Computed values

Task: estimate the PET-OMat-S+D3(BJ) (machine-learned potential) result for coesite (SiO2) (C2/c) (-1% biaxial strain in the (010) plane).
Answer: strain-induced change in total energy 1.682 meV/atom and mean biaxial stress (tension positive) -2.361 GPa

Q: What does PET-MAD-S 1.6 (machine-learned potential) give for Al4Nb3TaV4 (No. 25) ((001) plane strained biaxially by +1%) (remark: without LO-TO splitting)?
A: The top zone-centre optical mode is 510 cm⁻¹.

Task: estimate the B1WC result for B2GeMgO6 (No. 148).
Answer: computed band gap E_g 6.23 eV

Task: estimate the HSE06 result for Ag3Hf2TiZr6 (No. 65).
Answer: volume per atom 21.1 Å³ per atom

Task: estimate the r2SCAN result for Hf6In3Nb2V (No. 65) (remark: doubtful).
Answer: formation enthalpy -0.19 eV per atom

In experiments on unstrained BaO (Fm-3m), the highest zone-centre phonon is 146 cm⁻¹ (infrared TO mode).
Task: estimate the PET-OMat-S (machine-learned potential) result for rock salt BaO ((001) plane strained biaxially by +0.5%) (remark: without LO-TO splitting).
Answer: top zone-centre optical mode 106 cm⁻¹

Q: What does PBEsol give for ZrV2O4 (Imma)?
A: The frequency of the lowest Γ-point optical mode (negative values denote imaginary frequencies) is -122.4 cm⁻¹.

Q: What does PBEsol give for Al2Ge2O7 (No. 12)?
A: The modulus of rigidity (Hill average) is 73.48 GPa, the VRH Young's modulus is 192.7 GPa, the isotropic Poisson ratio (VRH) is 0.311, the longitudinal sound velocity v_l (polycrystalline) is 7.848 km/s and the polycrystalline transverse sound velocity is 4.106 km/s.